## BeAl₂SiO₆ (space group P4₂/nmc)
r²SCAN results
bulk elastic modulus: 220 GPa

## rhombohedral BaTiO3 (space group R3m)
r²SCAN results
bulk elastic modulus: 115 GPa
measured: bulk modulus 124 GPa (rhombohedral perovskite, 175 K, high-pressure neutron powder diffraction)